First-principles data

S substituting for O (next to 1 Ti) in tetragonal BaTiO3 in P4mm (16.7% S) was studied in evGW0@r2SCAN (remark: doubtful: the cell's symmetry or starting geometry may have kept it from a lower structure), where its theoretical max. energy gap near E$_F$ equals 2.067 eV and its theoretical electronic gap between occupied and empty levels equals 2.067 eV. In experiments on BaTiO3 (P4mm), the band gap is 3.3 eV (n-type).
Within B3PW91, neutral antisite Zn on the Hg sublattice (ZnHg) (site 1 of 2) in ordered Hg$_{0.5}$Zn$_{0.5}$Se in No. 1 (32-site supercell) is found to have a theoretical max. energy gap near E$_F$ of 1.183 eV and a theoretical electronic gap between occupied and empty levels of 1.183 eV.
Within HSE06, Hg$_3$Zn$_{12}$S$_3$AsSe$_{11}$ in No. 8 is found to have a theoretical max. energy gap near E$_F$ of 1.154 eV and a theoretical electronic gap between occupied and empty levels of 0.000 eV.
Within HSE06, a neutral Cd vacancy defect (VCd) (next to 2 S and 2 Te) in ordered CdS$_{0.25}$Te$_{0.75}$ in No. 115 (32-site supercell) is found to have a theoretical max. energy gap near E$_F$ of 1.464 eV and a theoretical electronic gap between occupied and empty levels of 0.000 eV.
Within HSE06, Ge at the Sb position (GeSb) in a sheet of BiSbSeTe$_2$ (1 out of 7) is found to have a theoretical max. energy gap near E$_F$ of 0.819 eV and a largest on-site spin moment of 0.139 Bohr magnetons.
Pb substituting for Si in RbAu3Si in R3 (1 in 7) was studied in r2SCANh (remark: doubtful), where its theoretical max. energy gap near E$_F$ equals 0.405 eV and its theoretical electronic gap between occupied and empty levels equals 0.405 eV.
Ge$_2$ZrTiO$_6$ in No. 160 was studied in DD-RSH-CAM, where its theoretical max. energy gap near E$_F$ equals 4.134 eV and its theoretical electronic gap between occupied and empty levels equals 4.134 eV.
Within MS2, ordered Ge$_{0.5}$Si$_{0.5}$O$_2$ in No. 113 is found to have a theoretical max. energy gap near E$_F$ of 3.545 eV and a theoretical electronic gap between occupied and empty levels of 3.545 eV.
P at the O position (PO) in Sr$_3$CaIrO$_6$ in No. 167 (1 out of 24) was studied in vdW-DF-cx (remark: doubtful: the moment doesn't fit the electron count, so bands are partly filled on this k-mesh), where its theoretical max. energy gap near E$_F$ equals 2.022 eV and its theoretical electronic gap between occupied and empty levels equals 0.000 eV.
Within HSE06, Au at the Nb position (AuNb) in monoclinic gadolinium niobate (1 out of 4) is found to have a theoretical max. energy gap near E$_F$ of 3.091 eV, a theoretical electronic gap between occupied and empty levels of 3.091 eV, a total magnetic moment per cell of 28 Bohr magnetons and a largest on-site spin moment of 6.934 Bohr magnetons. As measured, undoped GdNbO4 (monoclinic fergusonite, C2/c) has a band gap of 4.93 eV (powder, UV-vis diffuse reflectance).
Sb substituting for Te in CaGeTe2 in R-3m (1 in 14) was studied in HSE06, where its theoretical max. energy gap near E$_F$ equals 1.915 eV and its theoretical electronic gap between occupied and empty levels equals 0.000 eV.
Within HSE12, Na substituting for Mg in Mg6MnO8 in Fm-3m (4.17% Na) is found to have a theoretical max. energy gap near E$_F$ of 3.815 eV, a theoretical electronic gap between occupied and empty levels of 0.258 eV, a total magnetic moment per cell of 11 Bohr magnetons and a largest on-site spin moment of 2.843 Bohr magnetons.
Within vdW-DF3-opt2, Pb at the Ge position (PbGe) in post-perovskite magnesium metagermanate in No. 63 (1 out of 6) is found to have a theoretical max. energy gap near E$_F$ of 1.825 eV and a theoretical electronic gap between occupied and empty levels of 1.825 eV. In experiments on undoped MgGeO3 (Pbca), the optical gap is 5.68 eV (polycrystal, 295 K, diffuse reflectance).
CaAgAsO$_4$ in No. 63 was studied in HSE06, where its theoretical max. energy gap near E$_F$ equals 3.115 eV and its theoretical electronic gap between occupied and empty levels equals 3.115 eV.
Within optB88-vdW, wurtzite ZnS in P63mc is found to have a theoretical max. energy gap near E$_F$ of 2.408 eV and a theoretical electronic gap between occupied and empty levels of 2.408 eV. In experiments on it, the band gap is 3.91 eV (2H, 2 K, gap at Gamma).
hexagonal LaH$_3$O$_3$ was studied in HSE06, where its theoretical max. energy gap near E$_F$ equals 5.367 eV and its theoretical electronic gap between occupied and empty levels equals 5.367 eV.